First-principles data

Calculations on trigonal ZrSn4S8Se2 (space group P3m1) with rev-vdW-DF2 yield a lattice parameter a of 3.715 Å, a lattice parameter c of 29.55 Å, a mass per unit volume of 4.611 g/cc and an average distance from each atom to its closest neighbor of 2.612 Å.
Calculations on a 2D sheet of SnSe with PBEsol yield an average distance from each atom to its closest neighbor of 2.687 Å, an out-of-plane distance between the outermost atoms of 2.710 Å, a lattice parameter a of 4.238 Å, a b lattice parameter of 4.238 Å and an average nearest-neighbor distance at the 3-coordinate Sn site of 2.875 Å.
Calculations on tetragonal Sr2YSbO6 (space group I4/m) with PBE (remark: doubtful) yield an orientationally averaged effective hole mass (harmonic average) of 2.453 m₀.
With PBE, we obtain for a 2D sheet of TiSnF8 (in-plane εxx = εyy = +1%) an EA of 6.70 eV.
Calculations on SnSiO4 (space group P-421m) with rigid-ion Morse (force field) yield a bulk modulus B0 of 250 GPa.
Calculations on orthorhombic SnSi2O6 (space group C222) (at the lattice parameters of GeSi2O6) with PBE yield a computed electronic band gap of 3.37 eV.
Calculations on tetragonal AgInSe2 (space group P4/mmm) with LDA yield a DOS near EF (about ±0.2 eV) of 0.369 states/eV per atom.
Calculations on monoclinic IrNi3GeSi3 (space group Pm) (biaxially strained by -0.75% in the (001) plane) with PBEsol yield a maximum first-shell bond length around germanium of 2.734 Å and a lattice strain perpendicular to the (001) planes of 0.784 %.
With PBEsol, we obtain for NaLiH2 (space group P4/mmm) an electron effective mass of 0.45 m₀.
Calculations on rhombohedral Co2PdNi4 (space group R-3m) (biaxially strained by +2.4% in the (0001) plane) with PBE (remark: doubtful) yield a DOS near EF (about ±0.2 eV) of 1.454 states/eV per atom, a spin polarization near EF of -76.26 %, a largest atomic spin magnetic moment of 1.833 Bohr magnetons and an energy relative to the unstrained structure of 15.06 meV per atom.
With MACE-MPA-0 (machine-learned potential), we obtain for cubic ordered SrZr0.5Ti0.5O3 (space group Fm-3m) a formation energy from the elements of -3.32 eV/atom.
Calculations on PbBi2Te4 (space group I-4m2) (at 6 GPa) with optB88-vdW yield a volume per atom of 33.1 Å³ per atom.
With LDA, we obtain for orthorhombic ordered InTe0.5S0.5 (space group Fmmm) (remark: doubtful: it includes the strain energy of another functional's geometry) a formation energy from the elements of -0.31 eV/atom.
Calculations on Ni3SnPbS2 (space group R-3m) (+1% biaxial strain in the (0001) plane) with PBE yield a lattice strain perpendicular to the (0001) planes of -1.121 %.
Calculations on MgO (biaxially strained by -1.2% in the (001) plane) with rigid-ion Morse (force field) yield an energy relative to the unstrained structure of 2.941 meV per atom and a direction-averaged in-plane stress σip (positive for tension) of -4.249 GPa.
Calculations on trigonal Si2C (space group P3m1) (at 6 gigapascals) with PBEsol yield a computed electronic band gap of 0.00 eV.
Experiment gives unstrained AlLaO3 (perovskite) a band gap of 5.6 eV (d-state bandgap). With GW (G₀W₀@PBE), we obtain for cubic AlLaO3 (space group Pm-3m) ([110] axis strained by +3%, remaining dimensions unchanged) a computed electronic band gap of 4.48 eV.
With r2SCAN, we obtain for trigonal ordered Cd0.5Zn3.5NiO5 (space group P3m1) a largest atomic spin magnetic moment of 1.640 Bohr magnetons.
With HSE06, we obtain for trigonal ordered W0.25Mo0.75Se1.25Te0.75 (space group P3m1) a computed electronic band gap of 0.48 eV.
With PBEsol, we obtain for rhombohedral CoZnSi2As2 (space group R3m) a formation energy from the elements of 0.03 eV/atom.
With r2SCAN, we obtain for monoclinic ordered PtPdGe0.5Si1.5 (space group Pm) (strained +1.5% in shear between [100] and [010]) a computed electronic band gap of 0.00 eV.
With r2SCAN+rVV10, we obtain for cubic PtCuCo (space group F-43m) a net magnetization of 0.83 μB per atom.
As measured, CeOCl (tetragonal, P4/nmm) has a density of 5.5 g/cm³. With PBE, we obtain for orthorhombic CeOCl (space group Cmme) a mass per unit volume of 5.504 g/cc, an average distance from each atom to its closest neighbor of 2.638 Å, a lattice parameter a of 5.747 Å, a b lattice parameter of 5.793 Å, a lattice parameter c of 6.944 Å and an average nearest-neighbor distance at the 4-coordinate Ce site of 2.369 Å.
Calculations on tetragonal TaMo2 (space group I4/mmm) with PET-OMat-S (machine-learned potential) (remark: without LO-TO splitting) yield a highest phonon wavenumber at q = 0 (without LO–TO splitting) of 265 cm-1.
Calculations on HfWTe8 (space group P422) with MACE-MPA-0 (machine-learned potential) yield a Hill shear modulus of 23.40 GPa, a Hill-averaged Young's modulus of 57.75 GPa, a single-crystal elastic constant C11 of 74.60 GPa, a single-crystal elastic constant C12 of 25.49 GPa, a single-crystal elastic constant C13 of 11.00 GPa and a single-crystal elastic constant C33 of 81.77 GPa.
With r2SCAN, we obtain for monoclinic IrNi3Ge2Si2 (space group Pm) (biaxially strained by +1.5% in the (100) plane) a computed electronic band gap of 0.00 eV.
With PBE0@PBE, we obtain for tetragonal ordered Hf0.5Zr0.5SiO4 (space group I-4m2) (biaxially strained by -1.5% in the (001) plane) a computed lowest direct band-gap energy E_dir of 8.408 eV.
Calculations on monoclinic CrPS4 (space group C2/m) ((001) in-plane biaxial strain of -2.25%, no out-of-plane cell relaxation) with LDA (remark: doubtful: the gap is so narrow that the bands may be inverted) yield an electron effective mass of 1.50 m₀.
Calculations on orthorhombic Ga2AlSb3 (space group Imm2) (at 1.5 gigapascals) with PBE yield a lattice parameter a of 4.369 Å, a b lattice parameter of 13.06 Å, a lattice parameter c of 6.138 Å, a mass per unit volume of 5.040 g/cc, an average distance from each atom to its closest neighbor of 2.663 Å and a minimum first-shell coordination distance d_min of Ga of 2.662 Å.
Experimentally, MnSi (P213) has a volume of 11.84 Å³/atom (diffraction). With SevenNet-l3i5 (machine-learned potential), we obtain for MnSi (space group P63/mmc) (started as wurtzite) a volume per atom of 16.5 Å³ per atom.
With rev-vdW-DF2, we obtain for rhombohedral ordered Ge0.5Sn0.5MoTe3 (space group R3) ((0001) in-plane biaxial strain of -1.5%, no out-of-plane cell relaxation) an average distance from each atom to its closest neighbor of 2.748 Å, a minimum first-shell coordination distance d_min of Sn of 3.001 Å and a maximum first-shell bond length around tin of 3.690 Å.
With rev-vdW-DF2, we obtain for orthorhombic W3O5Se4 (space group Amm2) (at 1 gigapascals) a volume per atom of 21.7 Å³ per atom.